Simulation summary

Q: What does DFT (r2SCAN) give for Al2PdV (P4/mmm, no. 123)?
A: The volume is 14.2 Å3/atom.

Task: estimate the DFT (r2SCAN) result for MgAs2 (I4_122, no. 98) (2 GPa).
Answer: volume 23.1 Å3/atom

Task: estimate the N12 result for SrN3Cl (P2_1/m, no. 11).
Answer: volume 16.8 Å3/atom

Q: What does PET-OMAD-S (machine-learned potential) give for stannite-type copper zinc tin sulfide?
A: The volume is 19.4 Å3/atom.
In experiments on Cu2ZnSnS4 (I-4), the volume is 20.02 Å³/atom (293 K, diffraction).

Task: estimate the DFT (LDA) result for copper chromium diselenide (R3m, no. 160).
Answer: volume 18.0 Å3/atom
As measured, it has a volume of 18.89 Å³/atom (diffraction).

Q: What does DFT (PBEsol) give for In3CuPd4 (P4/mmm, no. 123)?
A: The volume is 16.0 Å3/atom.

Task: estimate the PET-OMat-S (machine-learned potential) result for MnK2Cl4Br2 (I4/mmm, no. 139).
Answer: volume 28.8 Å3/atom

Q: What does HSE12 give for TaVGe4 (P-1, no. 2)?
A: The volume is 15.1 Å3/atom.

Q: What does HISS give for RhNiMg4 (Cmmm, no. 65) ((010) plane strained biaxially by -2%)?
A: The volume is 16.3 Å3/atom.

Task: estimate the hybrid DFT (HSE06) result for GdSiO (C2/m, no. 12) (+2% uniaxial strain parallel to [11-20]).
Answer: volume 18.0 Å3/atom

Q: What does DFT (PBEsol) give for Zn5SSe4 (R3m)?
A: The volume is 21.7 Å3/atom.

Task: estimate the DFT (r2SCAN) result for Al2BaSiSe6 (P1, no. 1) ((010) plane strained biaxially by -1.2%).
Answer: volume 26.4 Å3/atom